Computed values

According to DFT-r2SCAN, LaMn6Ge6 in Cmmm has a volume of 17 Å³ per atom.
According to DFT-r2SCAN, HfTi₂C₃ in Immm has a bulk modulus of 252 GPa.
At the r2SCAN+U level, the (100) surface of MnCr2O4 in Fd-3m shows an ionization potential of 4.9 eV.
At the HSEsol level, WMoO₄ in P1̄ shows a theoretical least direct gap of 0.62 eV and a density of 8.73 g/cm³.
At the DFT-HSE06 level, BaIn₄Se₇ in Pmn2₁ shows an energy of formation of -0.9 eV per atom.
According to r2SCAN+rVV10, AgInTeSe in Cc has an energy of formation of -0.4 eV per atom.
Experimentally, MnTiO3 (R-3) has a volume of 10.89 Å³/atom (diffraction). At the r2SCAN+U, at 300 K with vibrations level, pyrophanite (manganese titanate) shows a volume at 300 K with vibrations by r2SCAN+U of 11.04 Å³ per atom.
At the DFT-r2SCAN level, GaOF in P4₁2₁2 shows a density of 5.20 g/cm³, an energy above competing phases of 14 meV/atom and a cohesive energy of 4.62 eV/atom.
At the DFT-HSE06 level, Li₆Nb₂O₇ in P1̄ shows a theoretical band gap of 1.3 eV.
At the DFT-r2SCAN level, V₈Co(022̄1) in R3̄ shows a surface energy of 2.8 J/m².
At the AFQMC on cohesion (against r2SCAN) level, delafossite YCuO2 in R-3m shows a correction by AFQMC to the cohesive energy of 0.00 eV per atom.
At the DFT-r2SCAN level, Sr₃FeO₆(111̄) in P2₁/c shows a surface energy of 0.5 J/m².
At the DFT-r2SCAN level, Nd₆RuO₁₂ in R3̄ (remark: 4f moments left out) shows a net moment of 0.1 μB per atom.
According to DFT-HSE06, MgZr4O9 in C2/m has a theoretical least direct gap of 5.37 eV.
At the r2SCAN+rVV10 level, CsDyO₂(0001) in P6₃/mmc shows a surface energy of 0.5 J/m².
According to DFT-r2SCAN, the (110) surface of MgCdZn2Te4 in I-42m has a surface energy of 0.3 J/m².
According to DFT-r2SCAN, MnCoAs(112) in Pnma has a surface energy of 1.2 J/m².
According to DFT-r2SCAN, ScV₂Ga₄ in I4/mmm has a bulk modulus of 110 GPa.
At the G0W0 from HSE06 level, Pb₄SeS₃ in R3̄m shows a least direct gap by G0W0 from HSE06 of 1.11 eV and an excess of the least direct gap over the band gap by G0W0 from HSE06 of 0.00 eV.
At the r2SCAN+U level, CaVTeO₆ in P3̄1c shows a largest atomic moment of 0.81 μB, a magnetisation of 0.00 T and a lead of parallel spins over the best other order of -4 meV per magnetic atom.
According to DFT-PBEsol, C15 LaRu₂ has an energy of formation of -0.1 eV per atom.
At the PBEsol+DMFT at 600 K with a fixed double counting level, SrLaNiRuO₆ in Pc (double counting: fixed, bands: pbesol, kelvin: 600) shows a magnetic ions' share of the states at the poorer edge of the gap by DMFT, taken as 0 if there is no gap or a wide band sets it of 32 %.
According to DFT-r2SCAN, Li₄Sn₃O₈ in R3̄m has a mean voltage with Li down to 1.5 V of 1.98 V, a capacity for Li down to 1.5 V of 70 mAh/g, a change of volume with Li down to 1.5 V of -2 % and a share of the capacity that fully reducing Sn could supply of 100 %.
At the DFT-r2SCAN level, Ca3VN3 in Cmcm shows an energy of formation of -1.3 eV per atom.